Calculated properties

At the GGA-PBE level, a (11-20) film of VTaC2 (about 9 Å thick ({110} on the underlying cubic axes), with Hf for the outermost V) shows a computed band gap of 0.0 eV.

According to RPBE, Cs3Rb2Ca2As3 [Imm2] has a computed band gap of 0.3 eV.

According to HSE06@PBE, InAlS3 [R-3] has a computed band gap of 2.2 eV.

At the HSE level, a Zn2NCl(010) slab [Pna21] (10.9 Å film) shows a computed band gap of 3.4 eV. Experiment gives bulk Zn2NCl (Pna21) a band gap of 3.21 eV.

According to GW (G0W0@PBE), Cs2FCl [P4/mbm] has a computed band gap of 7.5 eV.

According to GGA-PBE, Li2CrO3 [Cc] has a computed band gap of 0.0 eV.

At the r²SCAN level, a film, in (111) orientation, of NbZn3 (about 9 Å thick, with Ir for the outermost Zn) shows a computed band gap of 0.0 eV.

At the HSE06@PBE level, Cd2ZnS2Se [Imm2] shows a computed band gap of 2.1 eV.

At the rev-vdW-DF2 level, a two-dimensional crystal of NiGa2S4 [P-3m1] (2 layers) (remark: doubtful: the smearing may have much effect on the result) shows a computed band gap of 0.0 eV. In the lab, bulk NiGa2S4 (P-3m1) shows a band gap of 1.6 eV (0 K, indirect absorption edge against temperature).

According to r²SCAN+rVV10, CoC2N2S2 [C2/m] (remark: doubtful: the gap is so narrow that the bands may be crossed or inverted) has a computed band gap of 0.1 eV. In experiments on it, the band gap is 3.2 eV (powder, diffuse reflectance).

At the HSE06@PBE level, Mg3CdHg5Zn3S12 [P31m] shows a computed band gap of 1.8 eV.

According to HSE, a GaVC2(11-20) slab [P63mc] (8.3 Å film) has a computed band gap of 1.1 eV.

According to revPBE, a marcasite-type RuSb2(100) slab [Pnnm] (6.0 Å film) has a computed band gap of 0.0 eV. Experiment gives bulk RuSb2 (marcasite, Pnnm) a band gap of 0.29 eV (single crystal, electrical resistivity).

According to GGA-PBEsol, YNbO4 [P21] has a computed band gap of 2.6 eV. Experimentally, YNbO4 (monoclinic fergusonite, C2/c) has a band gap of 4.55 eV (powder, UV-vis diffuse reflectance).

According to PBE0@PBE, Na4Zn2SnGeO8 [P-1] has a computed band gap of 4.1 eV.

At the PBE+D3(BJ) level, W2Re2S4TeSe3 [Pm] shows a computed band gap of 0.0 eV.

According to GGA-PBE, the (001) surface of W2Mo [Fmmm] (13.5 Å film) has a computed band gap of 0.0 eV.

According to PBE+D3(BJ), a zinc-blende InP(110) slab [F-43m] (12.5 Å film) has a computed band gap of 1.1 eV. In experiments on bulk InP (cubic (-43m), F-43m), the band gap is 1.35 eV.

At the GGA-PBE level, a B2 CoAl(110) slab (8.0 Å film) shows a computed band gap of 0.0 eV. Measurements on bulk CoAl (Pm-3m) find a band gap of 0 eV (metallic, no gap).

According to WC, a GaAlO3(0001) slab [R-3] (8.9 Å film) has a computed band gap of 3.5 eV. When GaAlO3 (alloy, R-3c) is measured, the band gap is 6.45 eV (film, XPS energy-loss onset).

According to HSE06@PBE, a film, in (010) orientation, of ordered Hf0.5Zr0.5O2 (about 10 Å thick (on the ordered crystal's own axes), with Se for the outermost O) has a computed band gap of 3.1 eV.

At the HSE06@PBE level, a two-dimensional crystal of MoWSe3Te shows a computed band gap of 1.8 eV.

At the GGA-PBEsol level, a wurtzite CuCl(10-10) slab [P63mc] (16.6 Å film) shows a computed band gap of 0.9 eV. In the lab, bulk CuCl (F-43m) shows a band gap of 3.35 eV (298 K, direct).

At the r²SCAN level, Li2BaMgAsPO8 [P3] shows a computed band gap of 5.1 eV.

According to r²SCAN+D3(BJ), Zn4S3Te [Amm2] has a computed band gap of 1.3 eV.

According to HSE06+D3(BJ), K10Au2AsP3 [P3m1] has a computed band gap of 1.2 eV.

At the HSEsol level, 3R-MoSSe [R3m] shows a computed band gap of 1.1 eV. Measurements on MoSSe (Janus 1H monolayer, P3m1) find an optical gap of 1.75 eV (monolayer, 77 K, photoluminescence).

According to GGA-PBE, a TlSbPBr(11-20) slab [R3m] (7.9 Å film) has a computed band gap of 1.2 eV.

At the GGA-PBEsol level, Na3LiCu4O4 [Imm2] shows a computed band gap of 1.4 eV.

According to GGA-PBE, anatase-type ZrO2 [I41/amd] has a computed band gap of 3.9 eV. In the lab, ZrO2 (phase not stated) shows a band gap of 5.8 eV.

According to HSE, an ordered Sn0.5Ge0.5Te(010) slab [Cm] (4.3 Å film) has a computed band gap of 0.9 eV.

According to r²SCAN, the (010) surface of CdHgZnTe3 [Imm2] (9.0 Å film) has a computed band gap of 1.5 eV.